Computed values

[r2SCAN+rVV10] Tl2Sn2S5(11-1) slab (space group C2/c, #15): surface energy = 0.34 J/m²
[r2SCAN meta-GGA] Pb4HfSn2TeO13(001) slab (space group P2_1, #4): surface energy = 1.03 J/m²
[r2SCAN meta-GGA] WReSi2(11-23) slab (space group P-6m2, #187): surface energy = 2.57 J/m²
[HSE06 hybrid DFT] BeGeN2 (space group P-4m2, #115), temperature: 300: lattice thermal conductivity along c at 300 K by the Boltzmann equation in HSE06 = 69.25 W/(m K)
[r2SCAN+rVV10] BaCa2P2(20-21) slab (space group P-3m1, #164): surface energy = 0.76 J/m²
[r2SCAN meta-GGA] Pd5CuHg3 (space group P6_3/mcm, #193): density = 13.27 g/cm³, energy above competing phases = 67 meV/atom, cohesive energy = 3.00 eV/atom, states at Fermi level = 0.32 per eV per atom
[r2SCAN+rVV10] Bi2SbAsO8 (space group P21): shear modulus = 71 GPa, Young's modulus = 179 GPa
[r2SCAN meta-GGA] Sr2MnWO6(101) slab (space group P2_1/c, #14): surface energy = 1.15 J/m²
[rev-vdW-DF2] calcite-type magnesium carbonate: volume = 9.4 Å³ per atom [expt.: volume 9.31 Å³/atom (297 K, diffraction)]
[r2SCAN meta-GGA] Ba6Hf5TaO17N (space group Pmmm, #47): bulk modulus = 176 GPa
[r2SCAN meta-GGA] MgGeTeO6 (space group P312, #149), temperature: 300, grain: 20: lattice thermal conductivity in its best direction at 300 K by the Boltzmann equation in r2SCAN = 30.74 W/(m K), mean lattice thermal conductivity with one isotope of each element at 300 K by the Boltzmann equation in r2SCAN = 25.82 W/(m K), share of the heat-carrying phonons' scattering that is by four-phonon collisions at 300 K by the Boltzmann equation in r2SCAN = 1.6 %, free path beyond which half of the heat is carried at 300 K by the Boltzmann equation in r2SCAN = 85.1 nm, lattice thermal conductivity along a at 300 K by the Boltzmann equation in r2SCAN = 22.18 W/(m K), lattice thermal conductivity along b at 300 K by the Boltzmann equation in r2SCAN = 22.18 W/(m K)
[r2SCAN meta-GGA] V5Ge3 (space group I4/mcm, #140): shear modulus = 113 GPa, Young's modulus = 268 GPa
[r2SCAN meta-GGA] hexagonal lithium peroxide (space group P6_3/mmc, #194): formation energy = -1.53 eV per atom [expt.: formation enthalpy -634.3 kJ/mol (298.15 K)]
[HSE06 hybrid DFT] Zn2BeS3 (space group P-4m2): theoretical band gap = 3.78 eV
[HSEsol] In2AlAs3 (space group I-4m2, #119): net magnetic moment = 0.00 μB per atom
[r2SCAN meta-GGA] Hf3TaNi2 (space group Fd-3m, #227): bulk modulus = 157 GPa